Formula & Symmetry & observed & Theory & Mean atomic volume [Å^3/atom] \\
\hline
Hf$_3$Ru$_2$Pd & P4/mmm & - & PET-OMAD-S (machine-learned potential) & 17.0 \\
MgTe & R-3m & MgTe (P63mc): volume 32.42 Å³/atom (diffraction) & PET-MAD-S 1.6+D3(BJ) (machine-learned potential) & 32.3 \\